Calculated properties

Within LDA, NbPI [P-6m2] (P = 1.5 GPa) is found to have a DOS near EF (about ±0.2 eV) of 0.557 states/eV per atom.
Ni3Au2CuSn6 [P-3m1] was studied in PBE, where its DOS near EF (about ±0.4 eV) equals 0.459 states/eV per atom.
Within PBE, Ga2AlN3 [P3m1] (biaxially strained by +2.4% in the (10-10) plane) is found to have a unit-cell edge length c of 15.89 Å, a volumetric mass density of 4.899 g/cc, a nearest-neighbor distance averaged over all atoms of 1.952 Å, a minimum first-shell coordination distance d_min of Ga of 1.963 Å, a longest Ga bond length in the first coordination shell of 2.022 Å and a relative change in the (10-10) interplanar spacing of -1.342 %.
HfNbSe4 [P2/m] (P = 4 GPa) was studied in r2SCAN+D3(BJ), where its DOS near EF (about ±0.2 eV) equals 0.384 states/eV per atom.
Within PET-OMat-S (machine-learned potential), NbVO5 [Cm] (at 4 GPa) is found to have a mean atomic volume of 13.3 Å3/atom.
Within PBEsol, InGa2AlSe6 [R3] (biaxially strained by +1.6% in the (0001) plane) (remark: doubtful) is found to have a DOS near EF (about ±0.2 eV) of 0.017 states/eV per atom.
Within PBE, Fe2Co2N [P4/mmm] (P = 7.5 GPa) is found to have a DOS near EF (about ±0.2 eV) of 0.870 states/eV per atom and a largest atomic spin magnetic moment of 2.148 μ_B.
Within EAM (force field), FeCo2Ni [R-3m] is found to have a c44 of 49.36 GPa, a Poisson's ratio (Hill) of 0.344, a polycrystalline P-wave velocity of 5.271 km s⁻¹, an aggregate shear-wave velocity VS of 2.569 km s⁻¹ and a Debye temperature from elastic constants of 384.6 K.
Within PBEsol, WMoN2 [P-3m1] (+1% biaxial strain in the (11-20) plane) is found to have a relative change in the (11-20) interplanar spacing of -0.736 %.
Within PBEsol, TiAl [P4/nmm] ([100] axis strained uniaxially by -1.5%) is found to have a DOS near EF (about ±0.2 eV) of 0.912 states/eV per atom, a ⟨vF⟩ of 2.690 10⁵ m/s, an E(ε) − E(0) of 2.124 meV per atom and a tension-positive uniaxial stress of -2.695 GPa.
Within r²SCAN, BaSn3 [Pm-3m] is found to have a lowest optical phonon frequency at Γ (imaginary shown as negative) of -83.10 cm-1.
NbRu2Co [P4/mmm] was studied in rSCAN, where its mean atomic volume equals 13.7 Å3/atom.
PtIrCu2 [R3m] was studied in SevenNet-l3i5 (machine-learned potential), where its mean atomic volume equals 13.8 Å3/atom.
Within PBE, ilmenite-type ZnSiO3 is found to have a mean atomic volume of 9.4 Å3/atom. In the lab, ZnSiO3 (C2/c) shows a volume of 11.05 Å³/atom (diffraction).
Pd3Fe [Pmmn] was studied in PBE, where its mean atomic volume equals 14.7 Å3/atom.
Within PBE, Al2Nb [P6/mmm] (on the lattice of Al2Mo) is found to have a DOS near EF (about ±0.2 eV) of 0.519 states/eV per atom and a ⟨vF⟩ of 4.928 10⁵ m/s.
Within HSE06@PBE, β-HfMo2O8 is found to have a computed direct gap Eg,dir of 4.723 eV.
Within PBE, Si is found to have a GH of 62.56 GPa, an E_Hill of 151.8 GPa, a c11 of 152.3 GPa, a c12 of 56.32 GPa and a c44 of 74.68 GPa. When Si (Fd-3m) is measured, the shear modulus is 67 GPa (polycrystal, 298 K), the Young's modulus is 160 GPa (roughly), the C11 is 166 GPa (cubic, single crystal, 298 K), the C12 is 64 GPa (cubic, single crystal, 298 K) and the C44 is 79.6 GPa (single crystal, 298 K, adiabatic).
MnFeCo3Pd3 [R-3m] was studied in PET-OMat-S (machine-learned potential), where its c44 equals 61.39 GPa.
Within GW (G₀W₀@PBE), ordered Si0.5Ge0.5 [P3m1] ([0001] axis strained uniaxially by -2%) is found to have a computed E_gap of 0.65 eV. Experimentally, Si0.5Ge0.5 (alloy, amorphous) has an optical gap of 1.43 eV (film, hydrogenated a-Si,Ge:H, about 50 at.% Ge, magnetron sputtered, Tauc plot).
Ti2Pb3C3Sn2 [R3m] was studied in LDA, where its volumetric mass density equals 8.329 g/cc, its nearest-neighbor distance averaged over all atoms equals 2.343 Å, its unit-cell edge length a equals 3.459 Å, its unit-cell edge length c equals 57.19 Å and its average first-shell bond length around the Ti site equals 2.855 Å.
TaNb4VN6 [P-6] ([1-100] axis strained uniaxially by -1%) was studied in r²SCAN, where its mean atomic volume equals 11.0 Å3/atom.
Within HSE06@PBE, a freestanding sheet of ordered GaSe0.25S0.75 (uniaxial strain of -0.8% in the sheet plane, transverse to the shortest primitive vector) (remark: doubtful) is found to have an ionisation energy of 6.65 eV.
Within PBE, La6CoNi6Al16 [Fm-3m] is found to have a net spin moment of 0.00 μB per atom.